Calculated properties

compound  symmetry  case  theory  remark  result  measured
orthorhombic nickel germanide  -  +1% biaxial strain in the (001) plane  DFT (PBEsol)  -  lattice parameter a 5.374 angstrom; b lattice parameter 3.473 angstrom; c-axis length 5.669 angstrom; D_calc 8.243 g/cm3; ⟨dNN⟩ 2.330 angstrom; shortest Ni–X distance (X in the first shell) 2.330 angstrom  NiGe (Pnma): a = 5.381, b = 3.428, c = 5.811 Å (diffraction, on the paper's own axes)
Mg4ZnO5  Immm  -  DFT (LDA)  -  computed E_gap 3.5 eV  -
Cd3Se2Te  P3m1, trigonal  +0.75% uniaxial strain along [0001]  HSE06@PBE  -  computed E_gap 0.8 eV  -
B1 niobium monocarbide  -  -  MEAM (force field)  -  V/N 12 Å3/atom  volume 11.16 Å³/atom (diffraction)
TaN (tantalum nitride)  P63/mmc, hexagonal  -  r2SCAN+rVV10  -  V/N 11 Å3/atom  volume 9.89 Å³/atom (diffraction)
AgK5Se3  P-62m, hexagonal  -  r2SCAN+rVV10  without LO-TO splitting  highest phonon wavenumber at q = 0 (without LO–TO splitting) 175 1/cm  -
NiRu6Mo3  P3m1, trigonal  +1% uniaxial strain along [1-100]  DFT (PBEsol)  -  c-axis length 21.49 angstrom; D_calc 11.49 g/cm3; ⟨dNN⟩ 2.614 angstrom; shortest Ru–X distance (X in the first shell) 2.534 angstrom; maximum distance from Ru to its first-shell neighbors 2.731 angstrom; mean lateral strain ε_lat -0.326 %  -
Gd2O2Se (gadolinium oxyselenide)  P-3m1, trigonal  +1.5% uniaxial strain along [0001], other dimensions held  SCAN  -  net magnetization 2.8 μB/atom  -
Re2Mo2S7Se  P3m1, trigonal  -  PBE+D3(BJ)  -  ΔEf -0.7 eV per atom  -
ZrO2 (zirconium dioxide)  Pca21, orthorhombic  +1.5% uniaxial strain along [001]  MACE-MPA-0 (machine-learned potential)  -  strain energy Es 2.623 meV per atom; σ (uniaxial, tension positive) 4.741 GPa  -
Li2SbTaO6  R3, rhombohedral  -  MACE-MPA-0+D3(BJ) (machine-learned potential)  -  lowest zone-centre optic mode frequency (negative when imaginary) 111.8 1/cm  -
Ga6P5As  Pmm2, orthorhombic  -0.8% biaxial strain in the (100) plane  HSE06@PBE  -  computed minimum vertical band gap 2.183 eV  -
GeTi2O6  C2, monoclinic  on the lattice of HfTi2O6  DFT (PBEsol)  -  static k value 8  -
HfTi3N4  Pm-3m  -  PET-OMAD-S (machine-learned potential)  -  V/N 10 Å3/atom  -
ZrHf2C3  P-3m1  on the lattice of ZrTa2C3  DFT (PBE)  -  near-Fermi-level density of states (DOS, window half-width ≈ 0.2 eV) 0.138 states/eV per atom  -
NbTaK2O6  Pm, monoclinic  -  DFT (LDA)  -  computed E_gap 1.9 eV  KTa0.5Nb0.5O3 (alloy): band gap 3.6 eV
VMoSi2  Cmmm, orthorhombic  on the lattice of TiVSi2  DFT (PBEsol)  -  density of states at the Fermi level 0.828 states/eV per atom; mean magnitude of the group velocity on the Fermi surface 4.681 10⁵ m/s  -
Mo3InSe3  P63/m  -1.5% uniaxial strain along [11-20]  PET-OMat-S (machine-learned potential)  -  V/N 23 Å3/atom  -
GaScN2  R-3m, rhombohedral  -  LDA (VWN)  doubtful: it includes the strain energy of another functional's geometry  configurational energy (P4/mmm ordering taken as zero) -65.97 meV per atom  -
In3PAsSb  P3m1, trigonal  -  PET-OMat-S (machine-learned potential)  -  bulk modulus K 44 GPa  -
2H-indium arsenide  -  -1.5% biaxial strain in the (0001) plane  DFT (LDA)  without LO-TO splitting  highest phonon wavenumber at q = 0 (without LO–TO splitting) 223 1/cm  InAs (P63mc): highest zone-centre phonon 217.2 cm⁻¹ (nanostructure, 78 K, Raman scattering)
AlGaV2Se8  C2  +1.5% biaxial strain in the (001) plane, other dimensions held  PBE0+D3(BJ)-ATM  doubtful: it includes the strain energy of another functional's geometry  strain energy Es 2.798 meV per atom  -
Al8P7As  R3, rhombohedral  on the lattice of Ga8P7As  DFT (PBEsol)  -  ⟨dNN⟩ 2.337 angstrom; mean Al-site bond distance (CN = 4) 2.391 angstrom  -
NaCeO2  I41/amd  -  rSCAN  -  net magnetization 0.2 μB/atom  -